Calculated properties

Crystal	Symmetry	System	Functional	Remark	Result	expt.
TiAu<sub>8</sub>	I4/mmm	-	MACE-MPA-0 (machine-learned potential)	-	C<sub>44</sub> 36.05 GPa; Poisson's ratio (Voigt–Reuss–Hill average) 0.417; longitudinal acoustic velocity (polycrystalline average) 3.100 km s⁻¹; transverse acoustic velocity v<sub>T</sub> in polycrystalline form 1.172 km s⁻¹; elastic Debye temperature θ<sub>D</sub> 151.5 K	-
ordered Ta<sub>0.2</sub>Nb<sub>0.8</sub>N	R-3m	at 4.5 GPa	r²SCAN	-	ΔV/V -1.339 %	-
H<sub>8</sub>Fe<sub>3</sub>P<sub>2</sub>O<sub>12</sub>	P2<sub>1</sub>/c	-	GGA-PBEsol	-	magnetization M 0.48 μ_B/atom	-
MnAu<sub>3</sub>	I4/mmm	-	r²SCAN	not the ground state	lowest zone-centre optic mode frequency (negative when imaginary) 51.48 cm⁻¹	-
Y2Ru3RhB4C2	C222	on the lattice of Y2Co3RhB4C2	GGA-PBEsol	doubtful: the average over energy may be far from the value at the Fermi level itself, and can even change the other way	N(E) within ~0.4 eV of E<sub>F</sub> 0.606 states/eV per atom	-
HfPdFeGa	F-43m	-	PBEsol+SOC	not the ground state	N(E) within ~0.2 eV of E<sub>F</sub> 0.484 states/eV per atom; max. atomic spin moment m<sub>s</sub> 1.024 μB; largest absolute orbital contribution to an atom's magnetic moment 0.025 μB	-
cubic BaFeO<sub>3</sub>	-	-1.2% uniaxial strain along [111]	r²SCAN	-	magnetization M 0.80 μ_B/atom	unstrained BaFeO3 (cubic perovskite, Pm-3m): saturation moment per atom = 0.7 μB (powder, in a saturating field, magnetisation)
CdMoF6	R-3	-1.6% biaxial strain in the (0001) plane	LDA+SOC	-	magnetization M 0.25 μ_B/atom	-
Lu<sub>2</sub>HfN<sub>2</sub>S<sub>2</sub>	I4/mmm	-	r²SCAN	-	theoretical bandgap 1.12 eV	-
bcc vanadium	-	-1% biaxial strain in the (111) plane	TM	-	volume 13.3 Å^3/atom	unstrained V (Im-3m): volume = 13.88 Å³/atom (diffraction)
ordered GaTe<sub>0.625</sub>Se<sub>0.375</sub>	Pm	Pm order with 19% unlike pairs	rev-vdW-DF2	-	volume 28.6 Å^3/atom	-
Ti<sub>2</sub>Cr<sub>6</sub>C<sub>4</sub>AsP<sub>3</sub>	Cm	-	r²SCAN	doubtful	volume 11.6 Å^3/atom	-
Ag3NbO4	I-42m	-	HSE	-	formation energy from the elements -1.20 eV/atom	-
Cu2ZnGeS4	Aem2	-	HSE	-	theoretical bandgap 1.59 eV	Cu2ZnGeS4 (wurtz-stannite, Pmn21): band gap = 2.14 eV (indirect, E parallel to b, extrapolated to 0 K, polarised optical absorption)
Ir8Li3ZnGe4	I4/mmm	-	r2SCAN+SOC	-	volume 13.2 Å^3/atom	-
PtAu<sub>5</sub>	C2/m	-	vdW-DF	-	N(E) within ~0.2 eV of E<sub>F</sub> 0.312 states/eV per atom	-